Calculations on orthorhombic Hf₂WRu₃Si₃ in Amm2 with DFT (PBEsol) yield a volume of 14.8 Å³ per atom. Calculations on cubic Ba₆SnO₈ in Fm-3m with DFT-LDA yield a volume of 20.1 Å³ per atom. With DFT (PBEsol), we obtain for cubic TaIrCo₄ in F-43m a volume of 12.0 Å³ per atom. Measurements on BeSiN2 (Pna21) find a volume of 8.36 Å³/atom (diffraction). Calculations on orthorhombic BeSiN₂ in Pna2₁ with DFT (PBEsol) yield a volume of 8.4 Å³ per atom. Calculations on Cd2OSe in I-42d (at 2 GPa) with r2SCAN meta-GGA yield a volume of 21.2 Å³ per atom. With PET-OMat-S (machine-learned potential), we obtain for NiPt3 in P4/nmm a volume of 14.4 Å³ per atom. In experiments on C6H3I2NO3 (P-1), the volume is 14.42 Å³/atom (120 K, diffraction). With HSE06+D3, we obtain for triclinic C₆H₃I₂NO₃ in P-1 a volume of 15.1 Å³ per atom. Calculations on orthorhombic AuZn₅ in Amm2 with PET-MAD-S 1.6 (machine-learned potential) yield a volume of 14.8 Å³ per atom. Calculations on orthorhombic MoRh₂Pt in Pmm2 (uniaxially strained by +1.5% along [010]) with MACE-MPA-0 (machine-learned potential) yield a volume of 14.9 Å³ per atom. Calculations on tetragonal Pt₂Ag in I4/mmm with SevenNet-0 (machine-learned potential) yield a volume of 16.4 Å³ per atom. With DFT (PBEsol), we obtain for BaInAlF6 in P312 a volume of 18.5 Å³ per atom. Calculations on InGa5Te3Se3 in Cm (+0.5% biaxial strain in the (001) plane) with r²SCAN+D3(BJ) yield a volume of 28.9 Å³ per atom.